1. CsHSe (space group P4/nmm, no. 129): r2SCAN net spin moment 0.00 μB per atom
2. AsKSn (space group P-43m, no. 215): r2SCAN volume 31.7 A^3/atom; vs observed: AsKSn (P63mc): volume = 31.13 Å³/atom (diffraction)
3. Ir7Sn6Zr4 (space group Im-3m, no. 229): PBE volume 18.8 A^3/atom
4. tin(IV) fluoride (space group I4_1md, no. 109): r2SCAN crystal density 4.84 g/cm³, E_coh per atom 3.94 eV per atom; vs observed: SnF4 (I4/mmm): cohesive energy = 3.69 eV per atom (heats of formation); SnF4 (tetragonal, I4/mmm): density = 4.78 g/cm³ (298 K)